{"compound": "hexagonal TiCoGe", "space_group": "P-62m", "system": "-2.4% [11-20] uniaxial strain", "method": "DFT-LDA", "net spin moment [μB/atom]": 0.00}
{"compound": "Y4Co4InGa", "space_group": "C2/m", "method": "WC", "net spin moment [μB/atom]": 0.15}
{"compound": "CuNiO2", "space_group": "C2/m", "method": "SCAN+rVV10", "net spin moment [μB/atom]": 0.25}
{"compound": "HfIrPtNi", "space_group": "Pmmm", "method": "HSE06 hybrid DFT", "net spin moment [μB/atom]": 0.21}
{"compound": "L21 MnNi2Al", "method": "DFT (PBEsol)", "net spin moment [μB/atom]": 1.00}
{"compound": "monoclinic Sc2MnNbO7", "space_group": "Cm", "method": "TPSS", "net spin moment [μB/atom]": 0.36}
{"compound": "GdVO4", "space_group": "P2/c", "system": "on the lattice of GdTaO4", "method": "r²SCANh", "net spin moment [μB/atom]": 1.17}
{"compound": "cubic Fr2MoCuI6", "space_group": "Fm-3m", "method": "r2SCAN meta-GGA", "remark": "not the ground state", "net spin moment [μB/atom]": 0.30}
{"compound": "orthorhombic CoPt2Cu3", "space_group": "Cmcm", "method": "DFT (PBEsol)", "net spin moment [μB/atom]": 0.26}
{"compound": "tetragonal KMnS2", "space_group": "I-4m2", "method": "r2SCAN meta-GGA", "remark": "not the ground state", "net spin moment [μB/atom]": 1.00}
{"compound": "BaSrCaFeO5", "space_group": "Imm2", "method": "HSE06 hybrid DFT", "net spin moment [μB/atom]": 0.44}
{"compound": "GdFe2Si2", "space_group": "I4/mmm", "method": "LDA+U", "net spin moment [μB/atom]": 1.42}
{"compound": "orthorhombic CaZnVO4", "space_group": "Imma", "method": "HISS", "net spin moment [μB/atom]": 0.14}
{"compound": "rhombohedral Na2MnSnI6", "space_group": "R3", "method": "vdW-DF-C09", "net spin moment [μB/atom]": 0.50}
{"compound": "cubic CoPt3", "space_group": "Pm-3m", "system": "strained +3.6% in shear between [110] and [001]", "method": "DFT (PBEsol)", "net spin moment [μB/atom]": 0.71, "measured": "unstrained Co0.25Pt0.75 (Pm-3m): saturation moment per atom 0.7 μB"}
{"compound": "trigonal Fe2Co", "space_group": "P-3m1", "system": "(0001)-plane biaxial strain: -3%", "method": "PBEsol+SOC", "net spin moment [μB/atom]": 2.27}